Simulation summary

Zn4PF5 (P2) by r²SCAN+rVV10 => theoretical minimum direct band gap 1.03 eV
chalcopyrite In₀.₅Al₀.₅As by r²SCAN+rVV10 => theoretical minimum direct band gap 1.34 eV
Al₂MgSe₄ (Pnma) by HSE06 => theoretical minimum direct band gap 3.13 eV
orthorhombic silicon phosphide (Cmc2₁) by HSE06 => theoretical minimum direct band gap 1.99 eV; vs measured: band gap 1.71 eV
AlB₃C₃ (Pnma) by HSE06 => theoretical minimum direct band gap 2.68 eV
CoF₆Sb (P1̄) by r²SCAN+U+rVV10 => theoretical minimum direct band gap 3.90 eV
TeSeO4 (Cc) by HSE06 => theoretical minimum direct band gap 4.32 eV
Ca₃LiO₆Os (R3̄c) by HSE06 => theoretical minimum direct band gap 2.71 eV
Mn₂S₅SiZn (P2₁) by r²SCAN+rVV10 => theoretical minimum direct band gap 2.41 eV
RhVO4 (P2/c) by HSE06 => theoretical minimum direct band gap 1.00 eV
Mg3SbP (Pba2) by HSE06+D3 => theoretical minimum direct band gap 1.72 eV, volumetric mass density 3.14 g/cm3
CaMn₂P₂ (I4/mmm) by HSE06 => theoretical minimum direct band gap 1.20 eV